Computed values

* Cs$_{2}$Bi$_{2}$MnS$_{5}$ in #62: r2SCAN+rVV10 volume 29.8 Å³/atom
* C$_{35}$H$_{30}$BrFN$_{4}$O$_{4}$ in #1: r2SCAN+rVV10 volume 10.1 Å³/atom
* BaZnGa in #12: r²SCAN volume 27.2 Å³/atom
* Y4Fe4In in C2/m: r²SCAN volume 21.6 Å³/atom
* NaY(SeO3)2 in Pna21: r²SCAN volume 14.7 Å³/atom; vs experimental value: volume 14.68 Å³/atom (diffraction)
* Ti$_{8}$C$_{5}$O$_{3}$ in #166: r²SCAN volume 10.0 Å³/atom
* NdPmAl$_{2}$O$_{6}$ in #44: r²SCAN volume 10.6 Å³/atom
* La$_{3}$Ni$_{6}$Rh$_{2}$Pt in #166: r²SCAN volume 16.3 Å³/atom
* Ba$_{2}$TiAs$_{3}$ in #63: r2SCAN+rVV10 volume 28.3 Å³/atom
* PbO in #39: r2SCAN+rVV10 volume 18.7 Å³/atom; vs experimental value: PbO (P4/nmm): volume 19.88 Å³/atom (300 K, diffraction)
* AuTeO4 in Cmmm: r2SCAN+rVV10 volume 14.1 Å³/atom
* Cs2KPuCl6 in P21/c: r2SCAN+U volume 36.1 Å³/atom
* CoNi5As in P4/mmm: r²SCAN volume 11.7 Å³/atom
* LiAg2IrCl8 in P2/m: r2SCAN+rVV10 volume 22.0 Å³/atom
* Sc3Ir5B2 in P4/mbm: r²SCAN volume 14.0 Å³/atom
* KSmGeSe$_{4}$ in #4: r2SCAN+rVV10 volume 28.5 Å³/atom; vs experimental value: volume 28.80 Å³/atom (298 K, diffraction)
* Gd$_{2}$PoS$_{2}$ in #164: r2SCAN+rVV10 volume 27.7 Å³/atom
* BaSr$_{2}$AgCl$_{8}$ in #2: r2SCAN+rVV10 volume 28.3 Å³/atom
* Li$_{2}$WSiN$_{4}$ in #82: r²SCAN volume 11.4 Å³/atom
* KLa$_{5}$Te$_{8}$ in #82: r2SCAN+rVV10 volume 32.9 Å³/atom
* C12H14CuN4O4 in P21: r2SCAN+rVV10 volume 9.4 Å³/atom
* Ca4Ga2Si5 in P2/m: r²SCAN volume 21.9 Å³/atom
* Li2CdUSe4 in P2/m: r²SCAN volume 22.9 Å³/atom
* Rb$_{2}$MnV$_{2}$O$_{6}$Cl$_{2}$ in #45: r2SCAN+U volume 19.3 Å³/atom